DFT results

When ThPb (space group Fm-3m) is calculated with r²SCAN, the V/N is 34.0 A^3/atom. As measured, ThPb (I41/amd) has a volume of 29.15 Å³/atom (diffraction). When trigonal SrMg₂Bi₂ (space group P3̄m1, no. 164) is calculated with AFQMC on cohesion (against r2SCAN+rVV10), the auxiliary-field quantum Monte Carlo correction to the cohesive energy is -0.13 eV/atom. We ran HSE on rhombohedral SrIrF₆ (space group R3̄, no. 148) and found that its computed band gap is 2.11 eV. When monoclinic Na₄ReN₃ (space group Cc, no. 9) is calculated with r²SCAN, the compression modulus is 45 GPa. We ran GW (G₀W₀@r2SCAN) on monoclinic Cd₂Si₂Sb₃P (space group C2, no. 5) and found that its computed band gap is 1.10 eV. We ran r2SCAN+rVV10 on a (1 0 0)-oriented orthorhombic SiI₂Br surface (space group Pnma, no. 62) and found that its surface formation energy is 0.11 J/m². When monoclinic PbS₃ (space group P2₁/m, no. 11) is calculated with r2SCAN+rVV10, the G-modulus is 13 GPa and the Young's modulus E is 31 GPa. We ran r²SCAN on CuNbO3F (space group P-1) and found that its net magnetic moment μ is 0.00 μB/atom. We ran r²SCAN on NaUO3 (space group Pnma) and found that its compression modulus is 92 GPa. We ran r²SCAN on CuAl2-type Ta₂Ni and found that its compression modulus is 232 GPa. We ran HSE on monoclinic GeSbSe (space group C2/m, no. 12) and found that its computed direct band gap is 1.14 eV and its computed fundamental gap including spin–orbit effects is 0.53 eV. We ran r²SCAN on orthorhombic Mn₆CoRu (space group Cmmm, no. 65) (spin-paired calculation) and found that its ΔHf is 0.49 eV/atom. We ran r²SCAN on the (0001) surface of CoTiO3 (space group R-3) and found that its ionization potential is 4.55 eV. We ran r²SCAN on trigonal BaMg₂P₂ (space group P3̄m1, no. 164) and found that its V/N is 25.1 A^3/atom. When monoclinic Ge₃Se₄ (space group P2₁/c, no. 14) is calculated with optB86b-vdW, the theoretical density is 5.02 g/cm^3 and the energy relative to the most stable decomposition products is 33 meV/atom. When YNiP2 (space group Pnma) is calculated with r²SCAN, the net magnetic moment μ is 0.03 μB/atom.